Within PBEsol, Y2In3AlN6 (Amm2) is found to have a volume per atom of 13 Å³ per atom.
1T'-TaTe2 (C2/m) was studied in PBE+D3(BJ), where its volume per atom equals 25 Å³ per atom. When it is measured, the volume is 26.32 Å³/atom (diffraction).
gamma-Si3N4 (Fd-3m) (at 6 GPa) was studied in PBEsol, where its volume per atom equals 8 Å³ per atom. Experimentally, Si3N4 (P63/m) at ambient pressure has a volume of 10.39 Å³/atom (200 K, diffraction).
CuPt-ordered GaP0.5As0.5 ((0001) biaxial strain, ε = +1.5%) was studied in PBE, where its volume per atom equals 23 Å³ per atom.
LiAgTaNbO6 (R3) (uniaxial [1-100] strain of -1%) was studied in PBEsol, where its volume per atom equals 11 Å³ per atom.
Within PBE, ordered Si1.5Ge0.5C (P3m1) is found to have a volume per atom of 13 Å³ per atom.
Ca2Ni4Cu2P5 (I4/mmm) was studied in PBE, where its volume per atom equals 14 Å³ per atom.
WTi3Si4 (Pm) was studied in rVV10, where its volume per atom equals 15 Å³ per atom.
Within MACE-MPA-0 (machine-learned potential), Nb3CO2 (P-3m1) is found to have a volume per atom of 11 Å³ per atom.
NaTiNb2O6 (P4/mmm) was studied in MACE-MPA-0 (machine-learned potential), where its volume per atom equals 13 Å³ per atom.
Within WC, Pb3HfNb2O9 (Cmmm) is found to have a volume per atom of 13 Å³ per atom.
Within LDA, α-gallia is found to have a volume per atom of 10 Å³ per atom. Measurements on Ga2O3 (C2/m) find a volume of 10.44 Å³/atom (273 K, diffraction).